First-principles data

We ran PBE on AlLaGe [I4_1md] and found that its unit cell dimension a is 4.371 Å, its unit cell dimension c is 14.85 Å, its ρ is 5.583 g/cm³, its average distance from each atom to its closest neighbor is 2.752 Å and its minimum interatomic distance is 2.479 Å. Measurements on AlLaGe (I41md) find a = 4.336, c = 14.828 Å (diffraction).
We ran PBE on ordered Sc0.75In0.25N [Pmmm] and found that its unit cell dimension a is 3.236 Å, its unit-cell edge length b is 4.576 Å and its unit cell dimension c is 6.441 Å.
When ThCoSi3 [I4mm] is calculated with r²SCAN, the unit cell dimension a is 4.159 Å, the unit cell dimension c is 9.438 Å, the ρ is 7.632 g/cm³, the average distance from each atom to its closest neighbor is 2.426 Å and the minimum interatomic distance is 2.270 Å.
We ran PBEsol on FeB-type PtY and found that its unit cell dimension a is 6.939 Å, its unit-cell edge length b is 4.476 Å, its unit cell dimension c is 5.500 Å, its ρ is 11.04 g/cm³, its average distance from each atom to its closest neighbor is 2.851 Å and its minimum interatomic distance is 2.851 Å.
When substitutional Cd on the Au site in L12 Cu3Au (1 in 8) is calculated with PBE, the unit cell dimension a is 3.793 Å, the mean distance between the dopant and its 12 nearest neighbours is 2.702 Å and the relative variation of the volume per atom is 0.647 %.
When In4BAs2Sb3 [Cm] is calculated with PBEsol, the unit cell dimension a is 7.447 Å, the unit-cell edge length b is 4.300 Å and the unit cell dimension c is 18.03 Å.
We ran PBE on SnSi3Ge4 [P3m1] and found that its unit cell dimension a is 4.056 Å and its unit cell dimension c is 13.40 Å.
We ran PBE on ordered ZnTe0.5Se0.5 [P-4m2] and found that its unit cell dimension a is 4.219 Å and its unit cell dimension c is 5.947 Å.
We ran PBEsol on Ta substituting for Sn (site 1 of 2) in CdZnSn2O6 [R3] (1 in 8) and found that its unit cell dimension a is 5.419 Å, its unit cell dimension c is 14.43 Å, its mean distance between the dopant and its 6 nearest neighbours is 2.009 Å and its relative variation of the volume per atom is 0.769 %.
When substitutional Al on the Ge site (site 3 of 3) in ordered Ge0.75Si0.25 [Pmm2] (under -3% of biaxial strain in the (100) plane ({110} on the underlying cubic axes), 1 in 48) is calculated with PBEsol, the unit cell dimension a is 3.858 Å, the unit-cell edge length b is 4.031 Å, the unit cell dimension c is 5.441 Å, the mean distance between the dopant and its 4 nearest neighbours is 2.404 Å and the relative variation of the volume per atom is -0.110 %.
We ran PBEsol on AlGa2In2As5 [R3m] and found that its unit cell dimension a is 4.123 Å, its unit cell dimension c is 50.66 Å, its ρ is 5.147 g/cm³, its average distance from each atom to its closest neighbor is 2.486 Å and its minimum interatomic distance is 2.443 Å.
We ran PBE on MoSiC2 [P6_3mc] and found that its unit cell dimension a is 3.113 Å, its unit cell dimension c is 11.18 Å, its ρ is 5.237 g/cm³, its average distance from each atom to its closest neighbor is 1.937 Å and its minimum interatomic distance is 1.885 Å.